Computed values

Q: What does r2SCAN meta-GGA give for NiFe3As2 (P4mm)?
A: The magnetization M is 0.00 μB per atom.

Q: What does HSE06 hybrid DFT give for Lu2Mo3O12 (Fmm2)?
A: The calculated minimum direct band gap is 4.31 eV.

Q: What does r2SCAN meta-GGA give for Pt8Si3 (I4/mmm)?
A: The magnetization M is 0.00 μB per atom.

Q: What does r²SCAN+rVV10 give for RhMnO3 (R-3)?
A: The crystal density is 6.63 g/cm^3, the cohesive energy Ec is 5.05 eV/atom and the Fermi-level density of states is 0.338 per eV per atom.

Task: estimate the r²SCAN+U result for UMnSr2O6 (R-3).
Answer: calculated minimum direct band gap 1.12 eV

When Mg3NF3 (Pm-3m) is measured, the volume is 10.71 Å³/atom (diffraction).
Q: What does HSE06 hybrid DFT give for Mg3NF3 (Pm-3m)?
A: The volume per atom is 10.7 A^3/atom.

Q: What does r²SCAN+rVV10 give for ordered Te4I0.5Br0.5 (P1)?
A: The volume per atom is 36.0 A^3/atom.

Task: estimate the r2SCAN meta-GGA result for Ni3CrB4 (Pm).
Answer: energy relative to competing phases 22 meV atom⁻¹ and Fermi-level density of states 0.34 per eV per atom

Q: What does r²SCAN+U give for MnNi6O7 (R-3)?
A: The crystal density is 6.56 g/cm^3 and the energy relative to competing phases is 7 meV atom⁻¹.

Q: What does r²SCAN+rVV10 give for Heusler SnMnRh2 (Fm-3m)?
A: The E_f is -0.62 eV/atom.

Q: What does r2SCAN meta-GGA give for Re2WC (P3m1)?
A: The crystal density is 18.64 g/cm^3, the cohesive energy Ec is 7.67 eV/atom and the Fermi-level density of states is 0.47 per eV per atom.

Task: estimate the HSE06 hybrid DFT result for CsPO2F2 (I41md).
Answer: calculated Eg 6.97 eV